First-principles data

According to DFT-PBE, an atomically thin sheet of zinc tungsten oxide [C2/c, monoclinic] (thickness 1 layer) has an electron affinity of 4.2 eV. At the BLYP level, Al substituting for Ge (next to 1 Ge and 3 Si) in Ge3Si [P63mc] (under -1.6% of biaxial strain in the (0001) plane, 16.7% Al) shows a calculated energy gap between occupied and unoccupied states of 0.000 eV. At the DFT-r2SCAN level, the (11-20) InB$_{3}$P$_{2}$Sb$_{2}$ surface [R3m, rhombohedral] (7.4 Å slab) shows a ⟨d$_{NN}$⟩ of 2.111 Å, a film thickness t from the outermost nuclear positions of 6.597 Å and a minimum atomic pair distance r$_{min}$ of 1.875 Å. According to DFT-PBE, the (110) surface of BNbO4 [I41/amd] (4.4 Å film) has an electron affinity of 5.3 eV. At the DFT-r2SCAN level, As incorporated on the Ge sublattice (next to 2 Si and 2 Sn) in SnSi$_{3}$Ge$_{4}$ [Pmm2, orthorhombic] (with 6.25% arsenic) shows a cell parameter a of 3.995 Å, a b of 8.095 Å, a unit cell dimension c of 5.680 Å, an average distance from the dopant site to its 4 nearest neighbors of 2.547 Å and a ΔV$_{atom}$/V$_{atom}$ of 0.146 %. At the PET-OMat-S (machine-learned potential) level, the (10-10) Pd$_{6}$GeSi$_{2}$ surface [P-62m, hexagonal] (11.3 Å slab) shows a surface energy γ of 1.3 J/m^2. According to SevenNet-l3i5 (machine-learned potential), YB$_{3}$C$_{3}$ [R3m, rhombohedral] has a volume per atom of 10 Å³ per atom. At the PBEsol+D3(BJ) level, the (110) surface of InGaSe2 [P4/mmm] (5.7 Å film) shows a calculated electronic band gap of 0.0 eV. At the MACE-MPA-0 (machine-learned potential) level, AlIn$_{2}$As$_{3}$ [I-4m2, tetragonal] shows a volume per atom of 27 Å³ per atom. According to DFT-PBEsol, Pb$_{2}$Cu$_{4}$Zr$_{3}$ [P-62m, hexagonal] has a density of states within about 0.4 eV of the Fermi energy of 0.430 states/eV per atom. According to DFT-PBEsol, a (001)-oriented film of SnSrP (around 9 Å in thickness, indices relative to the ordered structure's axes, outermost Sn exchanged for Si) has a ⟨d$_{NN}$⟩ of 2.397 Å, a distance between the outermost atomic planes of 6.695 Å and a distance from a substituent to the closest unsubstituted atom of the slab of 2.122 Å. According to DFT-PBE, a neutral Cu antisite on the Zn site (11-fold site) in gamma-Zn$_{8}$Cu$_{5}$ (Zn-rich limit, 26-atom supercell) (remark: doubtful) has an E$_{form}$ of 0.3 eV. According to vdW-DF-cx, a neutral H vacancy (site 2 of 2) in NaLi3H8N4 [I-4] (32-atom cell) has a calculated widest gap in the density of states around E$_{F}$ of 1.853 eV and a calculated energy gap between occupied and unoccupied states of 0.565 eV. At the DFT-PBE level, Zn$_{2}$SeTe [P3m1, trigonal] shows a calculated minimum vertical band gap of 0.443 eV. Experimentally, ZnSe0.5Te0.5 (alloy, F-43m) has a band gap of 2.3 eV. At the DFT (LDA) level, Zn incorporated on the Al sublattice (site 1 of 3) in Al$_{3}$GaO$_{6}$ [R3, rhombohedral] (1 out of 12) shows a calculated widest gap in the density of states around E$_{F}$ of 4.185 eV and a calculated energy gap between occupied and unoccupied states of 0.000 eV. In the lab, Al3GaO6 (alloy, R-3c) shows a band gap of 7.88 eV (film, XPS energy-loss onset). According to PET-OMat-S+D3(BJ) (machine-learned potential), an atomically thin sheet of ZrHfS$_{4}$ [P2/m, monoclinic] (thickness 1 layer) has an energy of cleavage of 0.4 J/m^2. At the DFT (LDA) level, an atomically thin sheet of ZrSSe [P3m1, trigonal] (thickness 1 layer) (remark: doubtful: it includes the strain energy of another functional's geometry) shows a formation energy from the elements of -1.5 eV/atom. At the HSE06@PBE level, the (010) CSi$_{2}$N$_{4}$ surface [P2$_{1}$/m, monoclinic] (6.9 Å slab) shows an electron affinity of 3.9 eV. According to HSE06@PBE, an atomically thin sheet of In$_{2}$TeSe [R3m, rhombohedral] (thickness 1 layer) has a calculated minimum vertical band gap of 1.747 eV. According to DFT-HSE06, an atomically thin sheet of SbVTe$_{2}$Se$_{2}$ has a largest atomic spin magnetic moment of 1.721 μ_B. At the PET-OMat-S (machine-learned potential) level, an atomically thin sheet of 2H-vanadium(IV) telluride (thickness 1 layer) (remark: doubtful: it includes the strain energy of another functional's geometry) shows a formation energy from the elements of -0.3 eV/atom. According to rev-vdW-DF2, an atomically thin sheet of Ga$_{6}$Te$_{3}$SeS$_{2}$ (remark: doubtful) has an ionization potential (IP) of 5.5 eV. At the DFT-r2SCAN level, N incorporated on the O sublattice in ReCrO$_{4}$ [P-43m, cubic] (with 12.5% nitrogen) shows a calculated energy gap between occupied and unoccupied states of 0.000 eV. At the DFT (LDA) level, TiMoSe2Te2 [P3m1] shows a density of states within about 0.4 eV of the Fermi energy of 0.422 states/eV per atom.